BaZnSbF (P4/nmm) by DFT-LDA => mean atomic volume 22.5 A^3/atom; vs expt.: volume = 24.08 Å³/atom (293 K, diffraction)